Computed values

We ran r²SCAN on orthorhombic Ag2 Sn1 [Cmcm] and found that its density is 9.328 g/cm³, its mean distance to the nearest neighbour is 2.906 Å, its lattice constant a is 8.862 Å, its lattice constant b is 5.072 Å, its lattice constant c is 5.298 Å and its mean distance from the Sn site to its 12 nearest neighbours is 3.053 Å.
We ran r²SCAN on ilmenite-type ZnSnO3 [R-3] and found that its calculated band gap is 2.16 eV. Experiment gives ZnSnO3 (R-3) a band gap of 3.7 eV (powder, optical absorption).
We ran MS0 on monoclinic Pb7 S1 Te6 [C2/m] and found that its calculated band gap is 0.72 eV.
When orthorhombic Cs1 H7 Y2 [Cmmm] is calculated with GGA-PBEsol, the volume is 16.4 Å³/atom.
When cubic Co2 Sc1 Sn1 [Pm-3m] is calculated with GGA-PBEsol, the calculated band gap is 0.00 eV.
We ran GGA-PBEsol on VS [I41md] and found that its density of states within about 0.2 eV of the Fermi level is 0.849 states/eV per atom, its mean Fermi velocity is 2.775 10⁵ m/s, its shear modulus (Hill average) is 118.9 GPa, its Young's modulus (Hill average) is 294.4 GPa, its elastic constant C11 is 362.9 GPa and its elastic constant C12 is 114.0 GPa.
When orthorhombic Cu3 Ga2 Pt3 [Pmmm] is calculated with GGA-PBEsol, the elastic Debye temperature is 317.1 K.
We ran PET-MAD-S 1.6 (machine-learned potential) on cubic Ca6 F1 N1 Si1 Sn1 [F-43m] and found that its energy of formation is -1.34 eV/atom.
We ran PBEsol+DMFT on tetragonal Ca1 Mo1 Zr2 [P4/mmm] and found that its largest lasting moment of a d shell in the paramagnet is 0.098 μB, its largest instantaneous moment of a d shell is 1.718 μB and its mass enhancement of the quasiparticles is 1.036.
We ran r2SCAN+D3(BJ) on monoclinic S5 Se3 Sn2 V2 [Pm] and found that its net moment is 0.15 μB/atom.
We ran r²SCAN on monoclinic As2 Sb1 Sc4 Se1 [P2/m] and found that its volume is 21.8 Å³/atom.
We ran HSE on rhombohedral sodium zinc fluoride (NaZnF3) [R3c] (remark: doubtful) and found that its hole mass (harmonic mean over directions) is 1.538 m_e.
We ran GGA-PBEsol on hexagonal Ag1 Sn1 U1 [P63/mmc] and found that its calculated band gap is 0.00 eV.
When rhombohedral Fe9 Hf2 Sc1 [R-3m] (biaxially strained by +4.5% in the (0001) plane) is calculated with OFR2, the net moment is 1.38 μB/atom.
We ran optB88-vdW on monoclinic As2 O9 S2 [P21/c] (external pressure of 1.5 GPa) (remark: doubtful: the result may have an error that comes from the set-up or the analysis) and found that its mean electron mass is 1.67 m_e.
When monoclinic O9 P2 Ti2 [P21/c] (+1.6% uniaxial deformation along [010], cell otherwise fixed) is calculated with MACE-MPA-0 (machine-learned potential), the energy relative to the unstrained cell is 1.238 meV/atom and the uniaxial stress, positive in tension is 1.538 GPa.